r2SCAN+rVV10 predicts that BeSiAsP [Cc] has a mean atomic volume of 17.6 Å3/atom.
r2SCAN predicts that Cd$_3$Ga$_2$Ge$_3$O$_{12}$ garnet has a mean atomic volume of 11.4 Å3/atom.
r2SCAN gives InHf$_4$N$_3$ [P6$_3$/mmc] a formation enthalpy of -1.55 eV/atom.
r2SCAN+rVV10 gives Pb$_2$Bi$_2$O$_2$S$_3$ [C2/m] a magnetic moment per atom of 0.00 μB per atom.
r2SCAN gives HfB [Cmcm] a mean atomic volume of 12.9 Å3/atom.
r2SCAN predicts that the (112) surface of Ti4MoRe5 [P4/mmm] has a surface formation energy of 3.32 J m⁻².
r2SCAN+rVV10 gives the AgCuZnGeTe$_4$(103) surface [I-4] a surface formation energy of 0.48 J m⁻².
r2SCAN predicts that Nb$_5$Ge$_3$B [P6$_3$/mcm] has an elastic shear modulus of 120 GPa and a Young modulus of 301 GPa.
PBE0 predicts that Ca$_3$Zr$_2$O$_7$ [Cmcm] has a mean atomic volume of 13.6 Å3/atom.
r2SCAN gives HgZn$_2$Se$_3$ [Cc] an elastic shear modulus of 23 GPa and a Young modulus of 62 GPa.
HSE06 with independent particles predicts that La$_2$MgMnO$_6$ [R-3] has a constringence from HSE06 hybrid-functional bands of 26.2, an ε$_∞$ (HSE06-IPA) of 4.60 and an absorption coefficient α at λ = 193 nm from the HSE06 band structure of 41.33 per μm.
HSE06 predicts that LaCuW$_2$O$_8$ [P-1] has a static ε$_r$ of 15.1.
r2SCAN, with independent particles gives Pr4Te3Se [#166] an extinction coefficient k of the film at 365 nm of 0.73 and a refractive index n of the film at 365 nm of 2.53.
PBE0 gives YVO3 [Pnma] (remark: the magnetic order is undecided) a max. atomic moment of 1.51 μB. When it is measured, the ordered moment is 1.72 μB (low-temperature perovskite phase (below 75 K), single crystal, for V, neutron diffraction magnetic refinement).
r2SCAN gives the Zr$_4$Ir(310) surface [I4/m] a work function Φ of 4.06 eV.
perturbation theory (r2SCAN) predicts that Sr2Bi2Te5 [P-3m1] has an ε$_{inf}$ specified in the AMSET settings of 11.8.
Meep, on r2SCAN gives MgFe$_6$Ge$_6$ [P6/mmm] a 365 nm extinction ratio as a wire-grid polarizer of 40.6 dB and a wire-grid polarizer transmittance at 365 nm of 63 %.
optB86b-vdW predicts that 2H-niobium diselenide [P6$_3$/mmc] has a mean atomic volume of 21.5 Å3/atom. Experiment gives it a volume of 21.44 Å³/atom (diffraction).
r2SCAN+rVV10 gives In$_4$SnSe$_4$ [Pa-3] a magnetic moment per atom of 0.00 μB per atom.
r2SCAN gives CuRh2Te4 [Fd-3m] an elastic shear modulus of 25 GPa and a Young modulus of 69 GPa.
r2SCAN gives Ac$_5$Pt$_2$O$_{12}$ [C2/m] a formation enthalpy of -2.67 eV/atom.
r2SCAN gives lithium antimonate (LiSbO$_3$) [R3c] a κ$_L$ along the highest-κ direction at 300 K (r2SCAN, BTE) of 22.45 W/mK.
r2SCAN+rVV10 gives elpasolite cesium sodium bismuth chloride a conduction-band density of states effective mass of 1.75 mₑ, a density of states effective mass of holes m$_{dh}$ of 8.86 mₑ, a minimum interband spacing to the next-higher band over near-edge electron states of 0.62 eV, a smallest principal value of the conduction-band effective mass tensor of 0.66 mₑ, an electron effective mass in the heaviest direction of 0.66 mₑ and an absolute CBM offset between spin channels of 0.00 eV.
r2SCAN predicts that the (0001) surface of CsAs3O8 [P-3] has a valence band maximum below the vacuum level of 5.74 eV.
HSE06 gives CaMnO$_2$ [R-3m] a computed min. direct gap of 4.17 eV.
Boltzmann equation in r2SCAN+rVV10 predicts that MgGa$_2$Te$_4$ [I-4] has a wave-like tunneling fraction of the lattice thermal conductivity at 300 K from the Boltzmann transport equation with r2SCAN of 1.08 %, a maximum-to-minimum directional phonon thermal conductivity ratio at 300 K from vdW-corrected r²SCAN of 1.37, a lattice thermal conductivity along the least conductive direction at 300 K (dispersion-corrected r2SCAN) of 3.66 W/mK, a mean relative phonon linewidth at 300 K (dispersion-corrected r2SCAN) of 0.9 % and a BTE-calculated mean phonon thermal conductivity κ$_{ph}$ at 300 K using the r²SCAN functional of 4.11 W/mK.
r2SCAN predicts that Au$_5$Cd$_8$ [I-42m] (non-spin-polarized) has a computed band gap of 0.00 eV.
r2SCAN+rVV10 gives LiNb$_2$B$_6$ [P6/mmm] an incompressibility of 247 GPa.
AMSET without the carriers' screening of phonons (r2SCAN's bands fitted to HSE06's, with spin-orbit coupling) gives Cu$_2$Al$_2$SeS$_3$ [C2] a ratio of POP to total scattering rate for holes in the pristine crystal at T = 600 K of 97 %, a ratio of the maximum p-type power factor along the best axis to the worst-axis power factor at the same carrier concentration (AMSET, 600 K) of 1.2, a maximum p-type power factor along the best axis at 600 K from AMSET of 14.8 μW/(cm K²), a hole conductivity σ$_p$ from AMSET (10¹⁹ holes/cm³, 600 K) of 12 S/cm and a μ$_p$ from AMSET at 600 K and 10¹⁹ holes/cm³ of 7 cm²/Vs.
harmonic phonons (r2SCAN+U, with PBEsol+U's Born charges) gives CuMg$_{14}$CdO$_{16}$ [Pmmm] a r2SCAN+U frequency of the lowest zone-center optical mode (imaginary reported as negative) of 127 cm^-1, a r2SCAN+U maximum zone-center phonon frequency without the nonanalytic correction of 649 cm^-1, a wavenumber of the softest cell-doubling mode from r²SCAN+U (negative when imaginary) of 91 cm^-1, an imaginary soft-mode frequency from r2SCAN with a Hubbard U correction (most negative value, 0 if none) of 0 cm^-1, a highest lattice vibrational frequency from r2SCAN with a Hubbard U correction of 700 cm^-1 and a mean phonon wavenumber at the r²SCAN+U level of 374 cm^-1.
r2SCAN gives Hf3As2 [Pnma] an rms Fermi velocity of 3.10 10⁵ m/s, a plasma energy along the a direction of 2.11 eV, a plasma frequency along the b axis of 1.92 eV and an ω$_p$ (E ∥ c) of 2.59 eV.
r2SCAN predicts that ordered YSe$_{0.8}$S$_{0.2}$ [I4/mmm] has a r2SCAN resistivity of a square wire of width 8 nm at 300 K, including any spin-orbit correction of 53.9 μΩ·cm, a Drude relaxation time at 300 K (r2SCAN, with any spin-orbit correction) of 3.8 fs, a phonon contribution to the resistivity at 77 K from Ziman's formula with the r2SCAN functional and any spin-orbit coupling (SOC) correction of 10.36 μΩ·cm, an ω$_p$ (r2SCAN + SOC correction, if any) of 5.10 eV, a phonon-limited (1/ρ)(dρ/dT) at T = 300 K of 0.346 % per K and a maximum-to-minimum directional resistivity ratio from r2SCAN with any spin-orbit coupling correction of 2.26.